At the GGA-PBEsol level, EuZrC4 (C2/m) shows an electronic DOS g(E_F) of 0.365 states/eV per atom, an electron spin polarization in an energy window around E_F of 41.34 % and a maximum local spin moment of 6.361 μ_B.
At the HSE level, a sheet of SnSe2 (+3% biaxial strain in its plane) shows a calculated bandgap of 1.6 eV.
Measurements on In3PAs2 (alloy, F-43m) find a band gap of 0.7 eV (0 K, transmission edge and photoluminescence). At the PBE0 level, In3PAs2 (I-4m2) shows a calculated bandgap of 0.9 eV.
When ZrO2 (tetragonal, P42/nmc) is measured, the smallest direct gap is 5.87 eV (film, nanostructure, 5 nm layers in Al2O3 nanolaminate, Al2O3 absorption subtracted, optical transmission and reflection). At the mBJ level, tetragonal ZrO2 (ε_biax = -1.5% in the (001) plane) shows a calculated direct band gap of 5.126 eV.
At the GGA-PBEsol level, CsCuBr3 (P63/mmc) (remark: doubtful) shows an average DOS within approximately ±0.2 eV of the Fermi level of 0.846 states/eV per atom and an electron spin polarization in an energy window around E_F of -37.61 %.
According to optB86b-vdW, Ca2ZrTiO6 (I4/m) has a calculated bandgap of 2.9 eV.
At the GGA-PBEsol level, Mn2PtPd5 (P4/mmm) shows an average DOS within approximately ±0.2 eV of the Fermi level of 1.013 states/eV per atom, an electron spin polarization in an energy window around E_F of 1.81 % and a maximum local spin moment of 3.826 μ_B.
When Zn0.8Mg0.2O (alloy, wurtzite, P63mc) is measured, the optical gap is 3.75 eV (film, 300 K, nominal composition, Mg fraction 0.1725 by EDX, Tauc plot of absorption). According to HSE, MgZn4O5 (R-3m) (-1.5% biaxial strain in the (0001) plane) has a calculated bandgap of 3.2 eV.
According to GGA-PBEsol, MnFePtNi5 (Pmm2) has an atomic volume of 11 A^3/atom.
According to PET-OMAD-S (machine-learned potential), Pt3CoSi4 (P21/m) (ε_biax = +2% in the (010) plane) has an atomic volume of 14 A^3/atom.
According to GGA-PBEsol, chromite (FeCr2O4) (-2% uniaxial deformation along [110]) has a maximum local spin moment of 3.001 μ_B, a ΔE vs. the undeformed cell of 2.488 meV atom⁻¹ and a uniaxial stress (tension positive) of -3.913 GPa.
According to GGA-PBE, ordered PtS0.5Se1.5 (Cm) has an average DOS within approximately ±0.2 eV of the Fermi level of 0.188 states/eV per atom.
According to LDA, ordered W0.5Mo0.5 (Cmmm) has an average DOS within approximately ±0.2 eV of the Fermi level of 0.538 states/eV per atom and an average electron speed at the Fermi level of 7.942 10⁵ m/s.
At the PBE0@PBE level, Mg4GeSiO8 (P3m1) (+1.6% uniaxial deformation along [0001]) shows a calculated bandgap of 6.5 eV.
According to GGA-PBE, Al2AsSb (Cm) (Cm order with 44% unlike pairs) has a calculated bandgap of 0.6 eV.
As measured, unstrained Mn3Ge (D0_22, I4/mmm) has a saturation moment per atom of 0.23 μB (298 K, composition Mn3.4Ge). According to GGA-PBEsol, Mn3Ge (Pm-3m) (fixed Ni3Ge cell) has a magnetic moment of 1.2 μ_B/atom.